{"formula": "cubic Mn", "sg": "Fm-3m, cubic", "xc": "SevenNet-0 (machine-learned potential)", "compression modulus [GPa]": 253, "experimental value": "Mn (I-43m): bulk modulus 131 GPa (powder, X-ray diffraction in a diamond anvil cell to 42 GPa)"}
{"formula": "trigonal PbSi5C5Sn", "sg": "P3m1, trigonal", "xc": "SevenNet-l3i5 (machine-learned potential)", "compression modulus [GPa]": 122}
{"formula": "trigonal CaLa2Sc", "sg": "P-3m1, trigonal", "xc": "PET-OMAD-S (machine-learned potential)", "compression modulus [GPa]": 25}
{"formula": "cubic CaF2", "sg": "Fm-3m, cubic", "xc": "PET-MAD-S 1.6 (machine-learned potential)", "compression modulus [GPa]": 85, "experimental value": "bulk modulus 81 GPa (fluorite)"}
{"formula": "cubic NbW", "sg": "Pm-3m, cubic", "xc": "LDA", "compression modulus [GPa]": 265}
{"formula": "trigonal PtNiAl3", "sg": "P3m1, trigonal", "xc": "PET-OMat-S (machine-learned potential)", "compression modulus [GPa]": 140}
{"formula": "trigonal TaWNbP3", "sg": "P3m1, trigonal", "xc": "MACE-MPA-0 (machine-learned potential)", "compression modulus [GPa]": 226}
{"formula": "triclinic ordered CdSn0.5Ge0.5As2", "sg": "P1, triclinic", "xc": "PET-OMat-S (machine-learned potential)", "compression modulus [GPa]": 46}
{"formula": "tetragonal NaLi2CuHfSe4", "sg": "P-42m, tetragonal", "xc": "PET-OMat-S (machine-learned potential)", "compression modulus [GPa]": 25}
{"formula": "monoclinic TiGeSi4N8", "sg": "Pm, monoclinic", "xc": "PET-MAD-S 1.6 (machine-learned potential)", "compression modulus [GPa]": 207}
{"formula": "monoclinic B3P2As", "sg": "Cm, monoclinic", "xc": "MACE-MPA-0 (machine-learned potential)", "compression modulus [GPa]": 161}
{"formula": "trigonal SrHfI2", "sg": "P-3m1, trigonal", "xc": "SevenNet-l3i5 (machine-learned potential)", "compression modulus [GPa]": 46}
{"formula": "rhombohedral Sr2Hg4CdTl", "sg": "R-3m, rhombohedral", "xc": "PBE", "compression modulus [GPa]": 30}
{"formula": "Al2NP", "sg": "R3m", "xc": "PET-MAD-S 1.6 (machine-learned potential)", "compression modulus [GPa]": 121}
{"formula": "trigonal HgGe2Br6", "sg": "P-3m1, trigonal", "xc": "rVV10", "compression modulus [GPa]": 22}
{"formula": "hexagonal ordered In0.5Ga0.5Se0.5Te0.5", "sg": "P-6m2, hexagonal", "xc": "PBE+D3(BJ)", "compression modulus [GPa]": 27}
{"formula": "rhombohedral LiDy4FeCd2", "sg": "R-3m, rhombohedral", "xc": "SevenNet-l3i5 (machine-learned potential)", "compression modulus [GPa]": 43}
{"formula": "hexagonal TaMoS4", "sg": "P-6m2, hexagonal", "xc": "PBE+D3(BJ)", "compression modulus [GPa]": 61}
{"formula": "L12 PtNi3", "sg": "Pm-3m", "case": "on the lattice of MnNi3", "xc": "PET-OMat-S (machine-learned potential)", "compression modulus [GPa]": 285}
{"formula": "Ga8P5N2Sb", "sg": "R3m", "xc": "PET-OMAD-S (machine-learned potential)", "compression modulus [GPa]": 84}
{"formula": "rhombohedral ordered Cd0.6Hg0.4Te", "sg": "R3m, rhombohedral", "xc": "Stillinger-Weber (force field)", "compression modulus [GPa]": 42}
{"formula": "chalcopyrite CdSnP2", "sg": "I-42d, tetragonal", "case": "using the CdSnAs2 cell parameters", "xc": "PET-OMAD-S (machine-learned potential)", "compression modulus [GPa]": 38}
{"formula": "CaF2-type CoSi2", "xc": "PW91", "compression modulus [GPa]": 180, "experimental value": "CoSi2 (Fm-3m): bulk modulus 158 GPa (298 K, 660 A film on Si(100), from fitted C11 and C12, Brillouin scattering)"}
{"formula": "trigonal ordered Mg0.5Zn0.5S0.75Se0.25", "sg": "P3m1, trigonal", "case": "using the Cd2Zn2S3Se cell parameters", "xc": "PBEsol", "compression modulus [GPa]": 52}
{"formula": "rhombohedral ZnGeN2", "sg": "R3m, rhombohedral", "xc": "PET-OMAD-S (machine-learned potential)", "compression modulus [GPa]": 158}
{"formula": "CuAu-ordered GaAlN2", "sg": "P-4m2", "xc": "PET-OMAD-S (machine-learned potential)", "compression modulus [GPa]": 188}
{"formula": "cubic GaSb", "sg": "F-43m, cubic", "case": "using the InSb cell parameters", "xc": "LDA", "compression modulus [GPa]": 19, "experimental value": "unstrained GaSb (zincblende, F-43m): bulk modulus 56 GPa"}
{"formula": "wurtzite CdSe", "xc": "PBEsol", "compression modulus [GPa]": 52, "experimental value": "bulk modulus 53.4 GPa"}
{"formula": "trigonal ordered HfS0.5Se1.5", "sg": "P3m1, trigonal", "xc": "MACE-MPA-0+D3(BJ) (machine-learned potential)", "compression modulus [GPa]": 34}
{"formula": "tetragonal LaCeB8C4", "sg": "I4/mmm, tetragonal", "xc": "PET-OMat-S (machine-learned potential)", "compression modulus [GPa]": 220}
{"formula": "α-Ti3Au", "sg": "Pm-3m, cubic", "xc": "EAM (force field)", "compression modulus [GPa]": 107}
{"formula": "tetragonal InZn4As3", "sg": "P4/mmm, tetragonal", "xc": "PET-OMAD-S (machine-learned potential)", "compression modulus [GPa]": 48}